rev-vdW-DF2 run on hexagonal ordered W0.5Mo0.5Te2 (P-6m2, No. 187) finished: a-axis lattice constant = 3.535 Å, c = 14.07 Å
PBEsol run on Ge3Si5C4 (Pm) finished: calculated band gap Eg = 0.00 eV
PBE run on rock-salt NiO finished: mean atomic volume = 9.4 Å^3/atom [experimental value: volume 9.11 Å³/atom (diffraction)]
r2SCAN+D3(BJ) run on tetragonal Na6 P1 S8 Sb1 (P-4, No. 81) (remark: doubtful: it includes the strain energy of another functional's geometry) finished: enthalpy of formation = -1.07 eV/atom
MACE-MPA-0 (machine-learned potential) run on rhombohedral Al1 Au1 Ni2 Sb2(11-20) surface (R3m, No. 160), 8.3 Å film finished: γ_surf = 0.76 J/m^2
PBE run on AlSb (F-43m) finished: calculated band gap Eg = 1.22 eV [experimental value: band gap 1.6 eV (sphalerite, 298 K)]
RPBE run on RuNi2Si6 (Immm), (110) surface, 9.5 Å film finished: calculated band gap Eg = 0.00 eV
rSCAN run on O1 Tl2, N incorporated on the O sublattice in a sheet, 25% N finished: net spin magnetisation per cell = 1 μ_B, maximum site-projected spin moment = 0.494 μ_B